Br1 K1 O3 (R3m, no. 160), -3% (0001) biaxial strain, out-of-plane dimension fixed by GLLB-SC => average electron effective mass 0.88 m_e
Mo2Ru2CP3 (P3m1), +2.25% biaxial strain in the (0001) plane by DFT-PBE => V/N 14 Å3/atom
Gd1 N2 Y1 (P4/mmm, no. 123) by LAK (remark: doubtful: it includes the strain energy of another functional's geometry) => formation energy per atom -1.8 eV per atom
Mo2Se2TeS, sheet, +3% biaxial strain in its plane by RPBE => WF 5.0 eV
Bi1 Nb1 O6 Sr2 (P4/mmm, no. 123) by DFT-PBE => mass per unit volume 6.113 g cm⁻³, nearest-neighbor distance averaged over all atoms 2.244 Å, lattice constant a 4.278 Å, unit-cell parameter c 8.508 Å, average Bi-site bond length (6 nearest neighbors) 2.204 Å
C1 Pb1 Si1 Sn1 (R3m, no. 160), sheared by +1.5% between the [11̄00] and [0001] axes by rVV10 => calculated E_gap 0.0 eV
MnSi2 (I4/mcm) by DFT-PBEsol => formation energy per atom -0.4 eV per atom
Ge1 O8 Si3 (C2, no. 5), ε = -3% along [001], all other strain components zero by DFT-PBEsol => nearest-neighbor distance averaged over all atoms 1.634 Å, shortest O–neighbor distance in the first coordination shell 1.620 Å, maximum distance from O to its first-shell neighbors 1.744 Å
O7 Pb3 Zr2 (I4/mmm, no. 139) by DFT-PBE => hole effective mass mh* harmonically averaged over directions 0.506 m_e
Ba1 Ca1 O6 Pb2 (P4/mmm, no. 123), keeping the BaCaHf₂O₆ lattice by DFT-PBEsol => calculated E_gap 0.0 eV
Nb1 Rh1 (Pmma, no. 51) by DFT (r2SCAN) => formation energy per atom -0.4 eV per atom
O9 Sr3 Ti2 Zr1 (P3̄m1, no. 164), +1.5% (112̄0) biaxial strain, out-of-plane dimension fixed by PET-OMAD-S (machine-learned potential) => total energy per atom referenced to zero strain 6.611 meV atom⁻¹, half-trace of the in-plane stress tensor (compression negative) 5.448 GPa
Ca1 O6 Sr1 Ti2 (Amm2, no. 38) by DFT-PBEsol => V/N 12 Å3/atom
Cd1 S4 Y2 (I4̄2d, no. 122) by DFT-PBE => mass per unit volume 4.021 g cm⁻³, nearest-neighbor distance averaged over all atoms 2.631 Å, lattice constant a 9.212 Å, unit-cell parameter c 8.146 Å, average Y-site bond length (6 nearest neighbors) 2.762 Å [lab value: Cd1 S4 Y2 (spinel, Fd-3m): density = 3.94 g/cm³ (calculated from X-ray cell)]
Ag2 Al1 Ga1 O4 (P3̄m1, no. 164) by SevenNet-l3i5 (machine-learned potential) => G_VRH 48.34 GPa, E_VRH 130.6 GPa, stiffness matrix element C11 237.0 GPa, stiffness matrix element C12 81.68 GPa, stiffness matrix element C13 74.03 GPa, stiffness matrix element C33 407.4 GPa
Ge3 La2 Ni4 Zn3 (P6/mmm, no. 191), +2.4% (0001) biaxial strain, out-of-plane dimension fixed by DFT-PBE => DOS within ~0.4 eV of EF 0.575 states/eV per atom
SiO2 (I41/amd) by DFT-PBEsol => energy relative to the P6322 phase 124.5 meV atom⁻¹
cristobalite-type BPO₄, under biaxial strain of -0.8% in the (001) plane by DFT-PBEsol (remark: doubtful) => hole effective mass mh* harmonically averaged over directions 3.691 m_e
Al2 N4 Zn1 Zr1 (Pm, no. 6) by DFT-PBEsol => calculated E_gap 2.4 eV
Fe3Co2Ni (P4/mmm) by WC (remark: doubtful: it includes the strain energy of another functional's geometry) => formation energy per atom 0.0 eV per atom
rock-salt YS (Fm-3m) by PET-MAD-S 1.6 (machine-learned potential) => G_VRH 41.72 GPa, E_VRH 108.9 GPa, stiffness matrix element C11 225.3 GPa, stiffness matrix element C12 27.30 GPa, stiffness matrix element C44 21.30 GPa, ν_VRH 0.305 [lab value: shear modulus = 48.88 GPa (single crystal, isotropic average of ultrasonic single-crystal elastic constants), Young's modulus = 125.5 GPa (single crystal, isotropic average of ultrasonic single-crystal elastic constants), C11 = 250 GPa, C12 = 20 GPa, C44 = 30 GPa, Poisson's ratio = 0.284 (NaCl type, polycrystal)]
Al1 O3 Sc1 (R3, no. 146), R3 ordered phase, 50% dissimilar pairs by SevenNet-0 (machine-learned potential) => V/N 10 Å3/atom [lab value: Al1 O3 Sc1 (Pnma): volume = 9.30 Å³/atom (293 K, diffraction)]
Mo3 N5 Ta1 W1 (P3m1, no. 156) by DFT (LDA) => formation energy per atom -0.9 eV per atom
Ge1 Pd1 Pt3 Si3 (Pm, no. 6), -1.5% (100) biaxial strain, out-of-plane dimension fixed by DFT-PBEsol => DOS within ~0.2 eV of EF 0.231 states/eV per atom, total energy per atom referenced to zero strain 9.104 meV atom⁻¹, half-trace of the in-plane stress tensor (compression negative) -6.637 GPa